DFT results

At the r2SCAN meta-GGA level, MnFeAl4 in P4/mmm shows a transport spin polarisation Pt (negative for minority spin) of 0.00 %, an ωp,min over all directions of 0.50 eV, a ħω_p (largest principal component) of 3.12 eV, a resistivity–MFP product of 32.1 10⁻¹⁶ Ω m², a best-axis ρλ product of 21.8 10⁻¹⁶ Ω m² and a worst-axis ρλ product of 580.4 10⁻¹⁶ Ω m².

At the r2SCAN meta-GGA level, YCoB4 in Pbam shows a modulus of elasticity in shear of 178 GPa and a Young's modulus E of 413 GPa.

According to DFT (PBEsol), SrPdGa3 in Cmcm has a calculated density of 6.80 g/cm^3, an E_hull (compound itself excluded from the hull) of -29 meV atom⁻¹ and a DOS at the Fermi level of 0.28 per eV per atom.

At the r2SCAN meta-GGA level, Hf5NiSn3 in P63/mcm shows a formation energy per atom of -0.5 eV/atom.

At the r2SCAN meta-GGA level, PdSe(100) in P42/m shows a specific surface energy of 0.8 J/m².

According to r2SCAN+D4, Bi2O2Se in I4/mmm has a volume of 18 Å^3/atom. In experiments on Bi2O2Se (I4/mmm), the volume is 18.49 Å³/atom (diffraction).

At the r2SCAN meta-GGA level, the (010) surface of Tb2Ni2In in Cmmm (no spin) shows a specific surface energy of 1.2 J/m².

At the r2SCAN, against HSE06's band edges level, the Ga_Ge defect in MgCdGe2P4 in I-4 shows a donor transition level below the conduction band minimum of 2.04 eV, an energy separation between the deepest defect level and the nearest band edge of 0.14 eV and an EA − EV of 0.14 eV.